Relaxed structures from a DFT study of interstitial Ar in ZrO2 (P21/c)

They can include metastable forms and reference structures, such as a clean host or a free molecule. Learned potentials proposed many of the starting structures, and made any amorphous part.

A periodic cell (ArO48Zr24, charge +4), relaxed in r2SCAN with forces of up to 0.33 eV/Å left:
73
Lattice="6.0144 -5.2253 -5.2696 6.0144 5.2253 -5.2696 3.4302 0 10.5104" pbc="T T T"
O 8.417 0.749 -7.012
Zr 10.105 -0.296 -6.721
Zr 7.396 2.418 -6.39
O 9.01 -1.906 -5.941
O 10.975 1.224 -5.425
O 6.298 -1.262 -5.22
O 11.387 -1.283 -5.147
O 6.243 3.984 -5.13
O 8.121 1.911 -4.399
Zr 10.012 2.616 -4.315
Zr 9.961 -2.316 -4.089
Zr 6.962 0.24 -3.788
Zr 12.194 0.197 -3.8
Zr 6.432 -5.033 -3.646
O 8.741 -0.777 -3.545
O 7.736 -3.285 -3.132
O 10.602 1.307 -2.807
O 5.37 1.359 -2.779
O 5.142 -3.858 -2.704
O 5.833 -1.288 -2.633
O 11.045 -1.332 -2.555
O 5.702 3.897 -2.474
O 7.779 -4.361 -2.082
O 8.35 3.457 -2.12
O 12.917 0.892 -1.891
O 7.646 0.811 -1.817
O 2.496 0.883 -1.798
Zr 4.285 -0.195 -1.632
Zr 9.431 -0.169 -1.576
Zr 14.602 -0.221 -1.583
Zr 6.522 -2.706 -1.213
Zr 6.5 2.372 -1.158
O 3.213 -1.903 -0.997
O 8.285 -1.762 -0.923
O 8.012 3.939 -0.717
O 10.07 1.334 -0.196
O 4.961 1.289 -0.15
O 5.467 -1.275 -0.006
O 10.567 -1.228 0.048
O 7.282 -3.505 0.656
O 12.416 1.742 0.74
O 7.32 1.796 0.717
Ar 2.834 -0.066 0.814
Zr 8.976 -2.383 1.008
Zr 9.064 2.803 1.112
Zr 6.162 0.241 1.431
Zr 11.232 0.222 1.456
O 7.826 -0.847 1.729
O 12.936 -0.877 1.813
O 7.869 4.33 1.778
O 9.612 -3.866 2.459
O 4.507 1.348 2.502
O 9.659 1.362 2.467
O 4.947 -1.324 2.573
O 10.112 -1.333 2.641
O 10.175 3.89 2.717
O 6.814 0.881 3.383
Zr 8.559 -0.167 3.68
Zr 3.677 -0.174 3.75
Zr 10.687 -2.743 3.977
Zr 5.691 -2.852 4.081
Zr 5.685 2.449 4.135
O 7.385 -1.718 4.373
O 7.401 3.494 4.408
O 4.102 1.285 5.133
O 9.239 1.284 5.119
O 9.34 -3.905 5.163
O 4.568 -1.271 5.294
O 6.369 1.771 6.056
Zr 8.082 -2.31 6.292
Zr 8.086 2.774 6.322
Zr 5.197 0.245 6.782
O 6.941 -0.795 6.986

A periodic cell (ArO48Zr24, charge +3, atomic moments summing to 0.9 μB), relaxed in r2SCAN with forces of up to 0.76 eV/Å left:
73
Lattice="6.0144 -5.2253 -5.2696 6.0144 5.2253 -5.2696 3.4302 0 10.5104" pbc="T T T"
O 8.465 0.761 -7.007
Zr 10.209 -0.265 -6.798
Zr 7.328 -2.804 -6.38
Zr 7.421 2.427 -6.382
O 9.112 -1.84 -6.144
O 11.024 1.182 -5.413
O 11.378 -1.321 -5.164
O 6.236 -1.209 -5.207
O 6.301 4.054 -5.166
O 7.911 -3.311 -4.378
O 8.135 1.935 -4.372
Zr 10.06 2.565 -4.316
Zr 9.784 -2.352 -4.165
Zr 6.569 -4.844 -3.751
Zr 12.157 0.141 -3.756
Zr 6.941 0.249 -3.769
O 8.728 -0.728 -3.56
O 10.567 1.307 -2.783
O 5.327 1.364 -2.757
O 5.232 -3.794 -2.719
O 5.882 -1.316 -2.6
O 10.995 -1.337 -2.551
O 5.82 3.919 -2.543
O 7.725 -4.426 -1.975
O 8.344 3.283 -1.906
O 7.607 0.792 -1.786
O 12.844 0.863 -1.841
O 2.49 0.801 -1.743
Zr 4.294 -0.248 -1.602
Zr 9.413 -0.18 -1.557
Zr 14.593 -0.191 -1.577
Zr 6.585 -2.797 -1.162
Zr 6.362 2.337 -1.135
O 3.265 -1.961 -1.039
O 8.323 -1.813 -0.927
O 7.951 3.892 -0.712
O 10.03 1.329 -0.172
O 4.911 1.228 -0.124
O 5.496 -1.311 0.04
O 10.573 -1.214 0.076
O 7.299 1.798 0.717
O 7.285 -3.498 0.753
O 12.322 1.843 0.808
Ar 2.925 -0.376 0.99
Zr 8.999 -2.372 1.08
Zr 9.072 2.777 1.168
Zr 6.139 0.238 1.474
Zr 11.245 0.217 1.489
O 7.834 -0.827 1.742
O 13.012 -0.778 1.731
O 7.855 4.325 1.78
O 9.642 -3.865 2.496
O 4.484 1.375 2.502
O 9.664 1.36 2.51
O 4.892 -1.311 2.64
O 10.128 -1.334 2.701
O 10.182 3.88 2.716
O 6.816 0.904 3.393
Zr 8.573 -0.179 3.706
Zr 3.579 -0.016 3.762
Zr 5.642 -2.813 4.11
Zr 5.697 2.481 4.136
O 7.324 -1.684 4.38
O 7.432 3.481 4.396
O 9.081 -3.887 5.12
O 9.256 1.32 5.136
O 4.12 1.323 5.155
O 4.458 -1.232 5.314
O 6.379 1.828 6.097
Zr 8.059 -2.294 6.299
Zr 8.139 2.836 6.316
Zr 5.216 0.263 6.802
O 6.97 -0.743 6.983

A periodic cell (ArO96Zr48, charge +4), relaxed in r2SCAN:
145
Lattice="-4.2916 10.4506 -5.2504 -4.2916 -10.4506 -5.2504 -6.8758 0 10.5295" pbc="T T T"
Zr -8.185 0.176 -8.867
O -6.872 1.924 -8.335
O -8.913 -1.328 -7.69
O -6.288 -1.784 -7.337
O -6.843 0.856 -7.29
O -6.981 -4.415 -7.016
Zr -10.494 -0.236 -6.665
Zr -8.167 -2.856 -6.353
Zr -8.123 2.495 -6.355
O -6.362 3.473 -6.077
O -6.617 -1.316 -5.936
O -4.567 -3.933 -5.391
O -9.671 1.254 -5.353
O -4.402 -9.147 -5.311
O -4.488 1.255 -5.33
O -4.51 6.49 -5.342
O -9.26 -1.297 -5.111
O -9.184 3.914 -5.142
O -7.334 -3.454 -4.49
O -7.301 1.666 -4.541
O -7.4 6.94 -4.416
Zr -5.686 -7.549 -4.166
Zr -10.799 -2.418 -4.118
Zr -5.589 -2.441 -4.081
Zr -5.623 2.826 -4.146
Zr -5.708 7.994 -4.146
Zr -8.513 0.19 -3.756
Zr -8.557 -4.993 -3.747
Zr -3.372 -5.023 -3.726
Zr -3.364 0.219 -3.685
Zr -8.572 5.402 -3.69
Zr -3.392 5.44 -3.721
O -6.821 -6.056 -3.465
O -6.784 -0.908 -3.455
O -11.945 -0.837 -3.463
O -6.829 4.319 -3.439
O -5.161 -9.073 -2.668
O -10.122 -3.897 -2.727
O -4.959 -3.879 -2.726
O -10.099 1.301 -2.738
O -4.947 1.339 -2.729
O -4.976 6.577 -2.729
O -4.525 -6.528 -2.523
O -9.609 -1.362 -2.523
O -4.461 -1.354 -2.511
O -9.643 3.837 -2.486
O -4.477 3.887 -2.528
O -2.641 -4.381 -1.8
O -7.779 -4.336 -1.84
O -7.764 0.861 -1.837
O -2.614 0.861 -1.796
O -7.811 6.068 -1.791
O -12.969 0.855 -1.735
Zr -11.168 -0.23 -1.579
Zr -6.087 -5.444 -1.508
Zr -6.043 -0.225 -1.519
Zr -6.072 4.985 -1.524
Zr -3.834 -2.851 -1.091
Zr -8.928 -2.816 -1.122
Zr -8.942 2.358 -1.1
Zr -3.83 2.395 -1.107
Zr -9.019 7.576 -1.084
O -12.28 -1.913 -0.939
O -2.056 3.455 -0.851
O -7.252 -6.967 -0.795
O -7.219 -1.755 -0.812
O -2.089 -1.783 -0.829
O -7.234 3.466 -0.81
O -7.296 8.654 -0.795
O -12.45 3.339 -0.632
O -10.51 -4.001 -0.107
O -5.412 -3.993 -0.092
O -10.53 1.272 -0.09
O -5.388 1.259 -0.112
O -10.573 6.452 -0.079
O -5.404 6.489 -0.116
O -10.053 -6.502 0.112
O -10.047 -1.284 0.092
O -4.905 -1.288 0.12
O -4.9 3.955 0.099
O -10.063 3.94 0.161
O -8.23 -8.727 0.838
O -8.216 -3.511 0.834
O -8.201 1.733 0.829
O -3.071 1.751 0.816
O -13.383 -3.34 0.919
Ar -12.65 -0.096 0.876
O -8.254 6.972 0.868
Zr -11.493 -2.63 1.012
Zr -6.482 -7.684 1.105
Zr -6.468 -2.429 1.119
Zr -6.463 2.823 1.102
Zr -11.518 2.896 1.21
Zr -9.325 -5.074 1.53
Zr -9.328 0.195 1.505
Zr -4.269 0.211 1.518
Zr -9.382 5.451 1.561
O -7.654 -0.895 1.811
O -2.501 -0.828 1.79
O -12.779 4.377 1.818
O -7.657 4.351 1.811
O -7.683 -6.202 1.902
O -10.91 -3.951 2.513
O -5.872 -3.943 2.549
O -5.858 1.332 2.519
O -10.974 6.564 2.55
O -10.983 1.325 2.558
O -10.509 -6.592 2.717
O -10.558 -1.366 2.656
O -5.348 -1.385 2.748
O -5.32 3.873 2.723
O -10.466 3.87 2.775
O -10.49 9.096 2.785
O -8.654 -4.453 3.505
O -8.702 0.796 3.483
O -3.584 0.834 3.475
O -8.683 6.013 3.522
Zr -12.102 -5.421 3.737
Zr -6.908 -0.235 3.747
Zr -6.902 4.974 3.702
Zr -6.922 -5.51 3.785
Zr -11.81 -0.196 3.82
Zr -12.061 5.031 3.771
Zr -9.903 -7.994 4.041
Zr -9.791 -2.889 4.159
Zr -9.785 2.404 4.2
Zr -4.708 2.395 4.162
Zr -9.808 7.609 4.16
O -8.107 -1.777 4.435
O -8.055 3.424 4.419
O -6.266 1.253 5.158
O -10.901 -6.495 5.371
O -10.931 -1.304 5.357
O -5.798 -1.289 5.39
O -10.92 3.949 5.389
O -10.982 9.189 5.436
O -9.105 -3.484 6.085
O -9.078 1.754 6.116
Zr -7.348 2.822 6.349
Zr -7.347 -2.419 6.377
Zr -5.122 0.2 6.79
O -8.503 4.415 7.031
O -8.525 -0.89 7.095
O -6.71 1.332 7.776
Zr -7.787 -0.255 8.991

A periodic cell (ArO96Zr48, charge +3, atomic moments summing to 0.9 μB), relaxed in r2SCAN with forces of up to 0.27 eV/Å left:
145
Lattice="-4.2916 10.4506 -5.2504 -4.2916 -10.4506 -5.2504 -6.8758 0 10.5295" pbc="T T T"
Zr -8.059 0.361 -8.968
O -8.82 -1.307 -7.757
O -6.293 -1.955 -7.155
O -6.911 0.796 -7.186
O -6.995 -4.419 -7.02
Zr -10.436 -0.244 -6.712
Zr -8.265 -2.888 -6.363
Zr -8.093 2.403 -6.329
O -6.349 3.446 -6.095
O -6.667 -1.378 -5.947
O -4.665 -9.139 -5.361
O -4.589 -3.91 -5.385
O -9.665 1.23 -5.343
O -4.487 1.296 -5.335
O -4.492 6.507 -5.341
O -9.253 -1.316 -5.129
O -9.181 3.911 -5.133
O -7.348 -3.449 -4.501
O -7.314 1.688 -4.477
O -7.371 6.968 -4.393
Zr -5.704 -7.54 -4.17
Zr -5.647 8.049 -4.157
Zr -10.822 -2.417 -4.113
Zr -5.624 2.844 -4.14
Zr -5.584 -2.459 -4.039
Zr -8.559 -5.001 -3.732
Zr -3.384 -5.022 -3.723
Zr -8.53 0.178 -3.726
Zr -3.374 0.22 -3.693
Zr -8.563 5.42 -3.703
Zr -3.382 5.445 -3.721
O -6.812 -6.032 -3.455
O -6.79 -0.907 -3.455
O -11.935 -0.822 -3.484
O -6.824 4.337 -3.449
O -5.104 -9.032 -2.683
O -10.12 -3.898 -2.725
O -4.958 -3.889 -2.705
O -10.112 1.304 -2.725
O -4.971 1.341 -2.738
O -5.003 6.575 -2.728
O -4.481 -6.561 -2.511
O -9.605 -1.368 -2.53
O -4.465 -1.362 -2.491
O -9.624 3.844 -2.496
O -4.485 3.889 -2.527
O -7.762 -4.351 -1.83
O -2.641 -4.376 -1.783
O -7.791 0.84 -1.812
O -2.662 0.845 -1.79
O -7.826 6.053 -1.774
O -12.971 0.792 -1.711
Zr -11.176 -0.25 -1.563
Zr -6.055 -5.471 -1.496
Zr -6.048 -0.22 -1.513
Zr -6.098 4.966 -1.521
Zr -8.912 -2.833 -1.122
Zr -3.814 -2.847 -1.061
Zr -8.983 2.36 -1.084
Zr -3.845 2.393 -1.102
Zr -9.007 7.593 -1.079
O -12.244 -1.965 -0.994
O -2.111 3.482 -0.851
O -7.234 -6.995 -0.812
O -7.207 -1.767 -0.818
O -2.072 -1.774 -0.818
O -7.244 3.438 -0.818
O -7.261 8.644 -0.819
O -10.483 -4.052 -0.115
O -5.397 -3.993 -0.085
O -10.563 1.233 -0.086
O -5.41 1.253 -0.105
O -10.575 6.472 -0.079
O -5.44 6.468 -0.106
O -10.049 -6.531 0.129
O -10.03 -1.316 0.102
O -4.909 -1.282 0.135
O -10.083 3.934 0.139
O -4.923 3.955 0.107
O -8.227 -3.5 0.834
O -8.222 1.725 0.836
O -3.121 1.786 0.846
O -8.236 -8.706 0.863
O -13.361 -3.339 0.922
O -13.564 1.873 0.92
O -8.266 6.972 0.879
Zr -11.447 -2.688 0.995
Ar -12.571 -0.407 1.037
Zr -6.47 -7.674 1.111
Zr -6.481 -2.42 1.125
Zr -6.477 2.809 1.106
Zr -11.685 2.857 1.121
Zr -9.363 0.195 1.524
Zr -4.269 0.212 1.535
Zr -9.322 -5.101 1.557
Zr -9.419 5.414 1.553
O -7.624 -6.129 1.832
O -7.675 -0.894 1.823
O -2.499 -0.825 1.795
O -7.667 4.342 1.805
O -12.799 4.41 1.813
O -10.925 -3.951 2.529
O -5.844 -3.907 2.54
O -11.011 1.345 2.546
O -5.855 1.333 2.536
O -10.981 6.562 2.548
O -10.613 -1.349 2.698
O -5.324 3.868 2.731
O -10.496 -6.6 2.762
O -5.359 -1.366 2.76
O -10.51 3.86 2.757
O -10.497 9.084 2.763
O -8.645 -4.391 3.488
O -8.709 0.821 3.477
O -3.558 0.822 3.493
O -8.701 5.982 3.526
Zr -12.086 -5.443 3.748
Zr -6.915 4.955 3.701
Zr -6.899 -5.468 3.762
Zr -6.921 -0.228 3.756
Zr -11.922 -0.046 3.811
Zr -12.057 5.026 3.764
Zr -9.801 7.614 4.143
Zr -9.851 -8.061 4.182
Zr -9.828 -2.847 4.161
Zr -9.783 2.437 4.18
Zr -4.698 2.384 4.177
O -8.106 -7.012 4.448
O -8.046 3.416 4.431
O -8.134 -1.746 4.452
O -6.269 1.248 5.176
O -10.964 -6.449 5.37
O -11.034 -1.264 5.366
O -5.798 -1.284 5.388
O -10.917 3.968 5.391
O -10.922 9.246 5.402
O -9.134 -3.458 6.093
O -9.086 1.764 6.127
Zr -7.358 -2.415 6.377
Zr -7.332 2.811 6.391
Zr -5.123 0.204 6.802
O -8.497 4.417 7.031
O -8.54 -0.88 7.085
O -6.693 1.324 7.809
Zr -7.794 -0.234 8.989

A periodic cell (ArO48Zr24, charge +4), relaxed in HSE06:
73
Lattice="6.0144 -5.2253 -5.2696 6.0144 5.2253 -5.2696 3.4302 0 10.5104" pbc="T T T"
O 8.432 0.761 -7.03
Zr 10.101 -0.303 -6.726
Zr 7.407 2.412 -6.392
O 9.001 -1.897 -5.924
O 10.979 1.226 -5.427
O 6.281 -1.259 -5.218
O 11.376 -1.28 -5.135
O 6.221 3.987 -5.122
O 8.139 1.882 -4.427
Zr 10.019 2.603 -4.326
Zr 9.963 -2.303 -4.082
Zr 6.965 0.242 -3.789
Zr 12.201 0.201 -3.794
Zr 6.422 -5.026 -3.643
O 8.739 -0.781 -3.526
O 7.73 -3.307 -3.12
O 10.62 1.311 -2.81
O 5.382 1.36 -2.785
O 5.143 -3.86 -2.71
O 5.823 -1.287 -2.631
O 11.032 -1.331 -2.544
O 5.693 3.901 -2.467
O 7.777 -4.342 -2.105
O 8.338 3.48 -2.091
O 12.933 0.912 -1.911
O 7.656 0.824 -1.84
O 2.507 0.899 -1.816
Zr 4.285 -0.198 -1.637
Zr 9.428 -0.166 -1.577
Zr 14.594 -0.228 -1.586
Zr 6.527 -2.7 -1.211
Zr 6.504 2.366 -1.158
O 3.203 -1.886 -0.983
O 8.269 -1.742 -0.905
O 8.02 3.923 -0.731
O 4.981 1.277 -0.155
O 10.087 1.333 -0.205
O 5.465 -1.287 -0.006
O 10.549 -1.231 0.058
O 7.295 -3.526 0.636
O 12.426 1.726 0.719
O 7.335 1.777 0.696
Ar 2.828 -0.066 0.819
Zr 8.969 -2.383 1.008
Zr 9.061 2.797 1.114
Zr 6.164 0.242 1.438
Zr 11.241 0.219 1.455
O 7.808 -0.868 1.747
O 12.916 -0.902 1.833
O 7.853 4.305 1.805
O 9.628 -3.865 2.455
O 4.517 1.351 2.498
O 9.673 1.359 2.453
O 4.936 -1.315 2.58
O 10.096 -1.33 2.65
O 10.162 3.89 2.724
O 6.837 0.91 3.357
Zr 8.553 -0.166 3.677
Zr 3.675 -0.174 3.756
Zr 10.688 -2.737 3.971
Zr 5.696 -2.852 4.085
Zr 5.689 2.447 4.14
O 7.366 -1.693 4.395
O 7.38 3.516 4.432
O 4.117 1.287 5.128
O 9.254 1.287 5.11
O 9.351 -3.9 5.159
O 4.55 -1.272 5.301
O 6.389 1.748 6.034
Zr 8.074 -2.303 6.286
Zr 8.085 2.775 6.319
Zr 5.205 0.249 6.788
O 6.929 -0.812 7.006

A periodic cell (ArO48Zr24, charge +3, net moment 1 μB), relaxed in HSE06 with forces of up to 0.27 eV/Å left:
73
Lattice="6.0144 -5.2253 -5.2696 6.0144 5.2253 -5.2696 3.4302 0 10.5104" pbc="T T T"
O 8.49 0.79 -7.044
Zr 10.213 -0.268 -6.804
Zr 7.339 -2.805 -6.38
Zr 7.424 2.414 -6.382
O 9.099 -1.805 -6.117
O 11.038 1.178 -5.419
O 11.377 -1.328 -5.156
O 6.22 -1.206 -5.202
O 6.286 4.059 -5.151
O 7.927 -3.324 -4.416
O 8.158 1.888 -4.411
Zr 10.066 2.557 -4.331
Zr 9.781 -2.343 -4.164
Zr 6.577 -4.833 -3.758
Zr 6.938 0.248 -3.758
Zr 12.165 0.14 -3.746
O 8.705 -0.765 -3.52
O 10.58 1.313 -2.788
O 5.337 1.357 -2.762
O 5.243 -3.799 -2.729
O 5.867 -1.32 -2.597
O 10.988 -1.325 -2.539
O 5.8 3.915 -2.537
O 7.737 -4.392 -1.997
O 12.865 0.889 -1.871
O 8.313 3.351 -1.94
O 2.506 0.826 -1.77
O 7.623 0.816 -1.811
Zr 4.29 -0.262 -1.608
Zr 9.41 -0.177 -1.554
Zr 14.593 -0.19 -1.579
Zr 6.596 -2.802 -1.154
Zr 6.35 2.315 -1.123
O 3.247 -1.937 -1.011
O 8.301 -1.777 -0.887
O 7.964 3.842 -0.776
O 10.034 1.343 -0.184
O 4.918 1.215 -0.13
O 5.484 -1.324 0.051
O 10.56 -1.212 0.09
O 7.305 -3.522 0.728
O 7.304 1.772 0.706
O 12.339 1.813 0.775
Ar 2.925 -0.381 1.006
Zr 8.996 -2.364 1.085
Zr 9.069 2.769 1.182
Zr 6.14 0.235 1.487
Zr 11.253 0.216 1.492
O 7.806 -0.86 1.78
O 12.987 -0.812 1.755
O 7.843 4.303 1.795
O 9.656 -3.866 2.49
O 4.496 1.381 2.501
O 9.674 1.352 2.504
O 4.885 -1.301 2.659
O 10.112 -1.329 2.711
O 10.165 3.877 2.73
O 6.832 0.928 3.375
Zr 8.569 -0.183 3.71
Zr 3.575 0.013 3.764
Zr 5.644 -2.812 4.111
Zr 5.708 2.486 4.143
O 7.306 -1.661 4.406
O 7.415 3.513 4.423
O 9.095 -3.882 5.112
O 9.271 1.327 5.134
O 4.135 1.338 5.151
O 4.426 -1.226 5.328
O 6.405 1.797 6.069
Zr 8.056 -2.294 6.291
Zr 8.14 2.839 6.319
Zr 5.222 0.267 6.804
O 6.942 -0.785 7.013

A periodic cell (ArO48Zr24, charge +4), relaxed in DD-RSH-CAM with forces of up to 0.19 eV/Å left:
73
Lattice="6.0144 -5.2253 -5.2696 6.0144 5.2253 -5.2696 3.4302 0 10.5104" pbc="T T T"
O 8.451 0.779 -7.055
Zr 10.099 -0.306 -6.728
Zr 7.413 2.408 -6.394
O 8.991 -1.885 -5.909
O 10.987 1.233 -5.433
O 6.262 -1.261 -5.216
O 11.362 -1.273 -5.128
O 6.201 3.989 -5.111
O 8.151 1.861 -4.444
Zr 10.023 2.595 -4.331
Zr 9.963 -2.295 -4.074
Zr 6.967 0.243 -3.791
Zr 12.21 0.204 -3.797
Zr 6.424 -5.02 -3.646
O 8.733 -0.79 -3.508
O 7.729 -3.316 -3.115
O 10.634 1.307 -2.819
O 5.392 1.364 -2.791
O 5.149 -3.863 -2.721
O 5.814 -1.282 -2.629
O 11.02 -1.333 -2.536
O 5.688 3.908 -2.466
O 7.773 -4.342 -2.108
O 8.328 3.485 -2.06
O 7.66 0.832 -1.859
O 12.95 0.932 -1.935
O 2.516 0.912 -1.829
Zr 4.282 -0.2 -1.635
Zr 9.424 -0.167 -1.575
Zr 14.588 -0.229 -1.584
Zr 6.53 -2.697 -1.215
Zr 6.511 2.364 -1.163
O 3.196 -1.873 -0.963
O 8.258 -1.728 -0.892
O 8.014 3.933 -0.709
O 4.996 1.268 -0.158
O 10.103 1.333 -0.215
O 5.464 -1.298 -0.006
O 10.535 -1.234 0.068
O 7.308 -3.542 0.615
O 12.442 1.704 0.694
O 7.349 1.763 0.671
Ar 2.834 -0.063 0.831
Zr 8.964 -2.381 1.008
Zr 9.058 2.796 1.118
Zr 6.166 0.243 1.436
Zr 11.247 0.217 1.452
O 7.793 -0.886 1.764
O 7.839 4.287 1.827
O 12.892 -0.937 1.861
O 9.645 -3.863 2.446
O 9.688 1.357 2.442
O 4.526 1.351 2.495
O 4.921 -1.31 2.585
O 10.081 -1.326 2.658
O 10.148 3.891 2.735
O 6.859 0.941 3.325
Zr 8.547 -0.167 3.676
Zr 3.669 -0.174 3.763
Zr 10.691 -2.734 3.965
Zr 5.699 -2.854 4.08
Zr 5.693 2.445 4.139
O 7.345 -1.668 4.417
O 7.359 3.542 4.456
O 4.133 1.289 5.121
O 9.267 1.29 5.097
O 9.368 -3.899 5.153
O 4.53 -1.273 5.311
O 6.412 1.717 6.008
Zr 8.068 -2.3 6.286
Zr 8.081 2.776 6.318
Zr 5.211 0.249 6.787
O 6.916 -0.831 7.029

A periodic cell (ArO48Zr24, charge +3, net moment 1 μB), relaxed in DD-RSH-CAM with forces of up to 0.20 eV/Å left:
73
Lattice="6.0144 -5.2253 -5.2696 6.0144 5.2253 -5.2696 3.4302 0 10.5104" pbc="T T T"
O 8.507 0.813 -7.071
Zr 10.213 -0.27 -6.809
Zr 7.346 -2.801 -6.38
Zr 7.427 2.405 -6.383
O 9.083 -1.776 -6.09
O 11.046 1.179 -5.426
O 11.367 -1.334 -5.15
O 6.204 -1.205 -5.192
O 6.271 4.063 -5.143
O 7.94 -3.341 -4.435
O 8.174 1.859 -4.43
Zr 10.067 2.545 -4.342
Zr 9.777 -2.338 -4.16
Zr 6.584 -4.824 -3.763
Zr 6.941 0.246 -3.752
Zr 12.17 0.138 -3.747
O 8.692 -0.785 -3.493
O 10.591 1.311 -2.801
O 5.349 1.355 -2.769
O 5.256 -3.798 -2.743
O 5.851 -1.317 -2.588
O 10.977 -1.324 -2.528
O 5.787 3.918 -2.532
O 7.746 -4.382 -2.007
O 12.877 0.91 -1.896
O 8.302 3.374 -1.941
O 2.52 0.849 -1.79
O 7.634 0.839 -1.829
Zr 4.284 -0.268 -1.607
Zr 9.404 -0.174 -1.552
Zr 14.59 -0.189 -1.581
Zr 6.602 -2.806 -1.153
Zr 6.352 2.311 -1.122
O 3.231 -1.92 -0.988
O 8.286 -1.756 -0.862
O 7.964 3.833 -0.773
O 10.048 1.349 -0.193
O 4.932 1.207 -0.138
O 5.476 -1.336 0.058
O 10.544 -1.21 0.098
O 7.317 -3.539 0.712
O 7.31 1.755 0.691
O 12.354 1.789 0.748
Ar 2.931 -0.386 1.02
Zr 8.99 -2.363 1.089
Zr 9.064 2.765 1.18
Zr 6.142 0.231 1.492
Zr 11.26 0.214 1.492
O 7.793 -0.878 1.802
O 12.968 -0.843 1.78
O 7.83 4.282 1.81
O 9.671 -3.868 2.481
O 9.687 1.347 2.489
O 4.508 1.377 2.5
O 4.867 -1.296 2.676
O 10.097 -1.328 2.721
O 10.147 3.871 2.741
O 6.848 0.952 3.353
Zr 8.564 -0.183 3.709
Zr 3.572 0.024 3.774
Zr 5.646 -2.812 4.107
Zr 5.718 2.488 4.143
O 7.29 -1.641 4.425
O 7.403 3.539 4.445
O 9.111 -3.878 5.101
O 4.15 1.349 5.143
O 9.283 1.326 5.126
O 4.406 -1.217 5.34
O 6.422 1.773 6.045
Zr 8.051 -2.294 6.287
Zr 8.14 2.842 6.317
Zr 5.228 0.27 6.804
O 6.925 -0.81 7.034

A periodic cell (ArO48Zr24, charge -2), relaxed in DD-RSH-CAM with forces of up to 0.14 eV/Å left:
73
Lattice="6.0144 -5.2253 -5.2696 6.0144 5.2253 -5.2696 3.4302 0 10.5104" pbc="T T T"
O 8.539 0.918 -7.138
Zr 10.248 -0.244 -6.837
Zr 7.386 -2.912 -6.423
Zr 7.349 2.419 -6.432
O 9.027 -1.722 -6.124
O 10.878 1.258 -5.382
O 11.438 -1.264 -5.266
O 6.193 3.967 -5.163
O 6.216 -1.229 -5.103
O 8.055 1.827 -4.522
Zr 9.916 -2.416 -4.255
Zr 9.822 2.851 -4.131
Zr 12.032 0.195 -3.764
Zr 6.983 0.319 -3.819
O 8.952 -0.535 -3.647
Ar 7.631 -2.469 -3.162
O 5.374 1.335 -2.864
O 5.319 -3.927 -2.782
O 10.558 1.416 -2.754
O 11.188 -1.296 -2.599
O 5.764 3.835 -2.574
O 5.581 -1.352 -2.41
O 2.602 1.03 -2.102
O 7.664 0.843 -1.922
O 12.858 0.929 -1.882
O 7.563 -4.519 -1.723
Zr 9.452 -0.261 -1.646
Zr 14.516 -0.206 -1.579
Zr 4.152 -0.196 -1.538
Zr 6.515 2.356 -1.18
Zr 6.404 -2.838 -0.99
O 2.999 -1.664 -0.781
O 8.237 3.407 -0.831
O 8.091 -1.67 -0.72
O 5.011 1.24 -0.222
O 10.124 1.253 -0.152
O 10.525 -1.294 0.107
O 5.316 -1.29 0.191
O 2.295 1.198 0.385
O 7.284 1.693 0.727
O 7.217 -3.489 0.812
O 12.42 1.69 0.751
Zr 8.919 -2.355 1.074
Zr 8.942 2.818 1.062
Zr 0.897 0.151 1.487
Zr 11.189 0.216 1.481
Zr 6.036 0.264 1.522
O 12.878 -0.932 1.804
O 7.809 4.367 1.775
O 2.562 -0.985 1.905
O 7.724 -0.907 1.87
O 9.651 1.35 2.445
O 9.648 -3.877 2.465
O 4.447 1.247 2.498
O 10.058 -1.326 2.728
O 10.086 3.902 2.738
O 4.924 -1.334 2.774
O 6.834 0.948 3.349
Zr 3.331 -0.234 3.743
Zr 8.505 -0.222 3.709
Zr 5.62 -2.833 4.136
Zr 5.55 2.422 4.089
O 7.314 3.551 4.435
O 7.317 -1.679 4.485
O 9.23 1.298 5.046
O 9.224 -3.918 5.109
O 4.006 1.276 5.112
O 4.483 -1.277 5.365
O 6.392 1.678 5.906
Zr 8.057 2.825 6.291
Zr 8.052 -2.375 6.374
Zr 5.162 0.246 6.697
O 6.802 -0.935 7.066
